compound & space group & method & result & measured \\
\hline
PdSn4 & Ccce & PBEsol & volumetric mass density 8.195 g/cc; mean nearest-neighbor separation 2.778 angstrom; lattice parameter along the a axis 6.428 angstrom; lattice constant b 11.43 angstrom; lattice constant c 6.410 angstrom; average nearest-neighbor distance around Pd (CN = 8) 2.787 angstrom & a = 6.441 Å (298 K, Bond X-ray diffractometry, on the paper's own axes) \\
NbAg2LiS4 & P-42m, no. 111 & PBEsol & volumetric mass density 3.514 g/cc; mean nearest-neighbor separation 2.380 angstrom; lattice parameter along the a axis 5.865 angstrom; lattice constant c 6.097 angstrom; average nearest-neighbor distance around Li (CN = 4) 2.472 angstrom; average nearest-neighbor distance around Ag (CN = 4) 2.511 angstrom & - \\
InAl5P2As3Sb & Cm, no. 8 & r2SCAN & volumetric mass density 3.816 g/cc; mean nearest-neighbor separation 2.442 angstrom; lattice parameter along the a axis 17.73 angstrom; lattice constant b 4.070 angstrom; lattice constant c 8.154 angstrom; conventional unit cell angle β 103.2 degrees & - \\
Fe14NiCoN4 & I4/mmm, no. 139 & PBE & volumetric mass density 7.367 g/cc; mean nearest-neighbor separation 2.042 angstrom; lattice parameter along the a axis 5.336 angstrom; lattice constant c 15.13 angstrom; average nearest-neighbor distance around Co (CN = 12) 2.654 angstrom; average nearest-neighbor distance around Ni (CN = 12) 2.655 angstrom & - \\
Ca4TeSe3 & Pm-3m, no. 221 & PBEsol & volumetric mass density 4.044 g/cc; mean nearest-neighbor separation 2.998 angstrom; lattice parameter along the a axis 5.995 angstrom; average nearest-neighbor distance around Te (CN = 6) 2.998 angstrom; average nearest-neighbor distance around Se (CN = 6) 2.998 angstrom & - \\
Ga5PN3As & Cm & PBE & volumetric mass density 5.372 g/cc; mean nearest-neighbor separation 2.069 angstrom; lattice parameter along the a axis 11.76 angstrom; lattice constant b 3.515 angstrom; lattice constant c 8.600 angstrom; conventional unit cell angle β 120.3 degrees & - \\
Ca3Hg3AsP2 & P-62m & PBE & volumetric mass density 6.650 g/cc; mean nearest-neighbor separation 2.957 angstrom; lattice parameter along the a axis 7.666 angstrom; lattice constant c 4.214 angstrom; average nearest-neighbor distance around P (CN = 9) 3.046 angstrom; average nearest-neighbor distance around As (CN = 9) 2.984 angstrom & - \\
LaI3 & R-3, no. 148 & PBE+D3(BJ) & volumetric mass density 4.676 g/cc; mean nearest-neighbor separation 3.159 angstrom; lattice parameter along the a axis 7.849 angstrom; lattice constant c 20.75 angstrom; average nearest-neighbor distance around La (CN = 6) 3.160 angstrom & LaI3 (orthorhombic, Cmcm): density 5.6 g/cm³ (298 K) \\
Al3ScYN5 & Imm2, no. 44 & PBE & volumetric mass density 4.476 g/cc; mean nearest-neighbor separation 2.094 angstrom; lattice parameter along the a axis 3.051 angstrom; lattice constant b 4.511 angstrom; lattice constant c 15.35 angstrom; average nearest-neighbor distance around Sc (CN = 6) 2.206 angstrom & - \\
cubic Na3SbSe4 & - & PBE & volumetric mass density 3.883 g/cc; mean nearest-neighbor separation 2.739 angstrom; lattice parameter along the a axis 7.567 angstrom; ⟨dNN⟩ for Se 2.518 angstrom & a = 7.501 Å (cubic, synchrotron powder XRD) \\
Bi4I3Br & Cm, no. 8 & r2SCAN+D3(BJ) & volumetric mass density 6.756 g/cc; mean nearest-neighbor separation 3.039 angstrom; lattice parameter along the a axis 14.54 angstrom; lattice constant b 4.337 angstrom; lattice constant c 10.64 angstrom; conventional unit cell angle β 108.2 degrees & - \\
Cs2LiGaH5F & Cm & PBEsol & volumetric mass density 3.781 g/cc; mean nearest-neighbor separation 1.970 angstrom; lattice parameter along the a axis 10.79 angstrom; lattice constant b 6.092 angstrom; lattice constant c 4.899 angstrom; conventional unit cell angle β 90.04 degrees & - \\
Ta3Nb4VC6N2 & Cm & r2SCAN & volumetric mass density 9.956 g/cc; mean nearest-neighbor separation 2.191 angstrom; lattice parameter along the a axis 16.64 angstrom; lattice constant b 3.010 angstrom; lattice constant c 7.675 angstrom; conventional unit cell angle β 112.4 degrees & - \\
Cd4TeSe3 & P-43m & PBE & volumetric mass density 5.401 g/cc; mean nearest-neighbor separation 2.715 angstrom; lattice parameter along the a axis 6.302 angstrom; average nearest-neighbor distance around Te (CN = 4) 2.820 angstrom; average nearest-neighbor distance around Se (CN = 4) 2.700 angstrom & - \\
HfSi3O8 & Immm, no. 71 & r2SCAN & volumetric mass density 5.993 g/cc; mean nearest-neighbor separation 1.803 angstrom; lattice parameter along the a axis 5.685 angstrom; lattice constant b 6.024 angstrom; lattice constant c 6.322 angstrom; average nearest-neighbor distance around Hf (CN = 6) 2.017 angstrom & - \\
Zn4Si3GeN8 & P1, no. 1 & PBE & volumetric mass density 4.819 g/cc; mean nearest-neighbor separation 1.826 angstrom; lattice parameter along the a axis 5.356 angstrom; lattice constant b 5.413 angstrom; lattice constant c 6.310 angstrom; average nearest-neighbor distance around Ge (CN = 4) 1.884 angstrom & - \\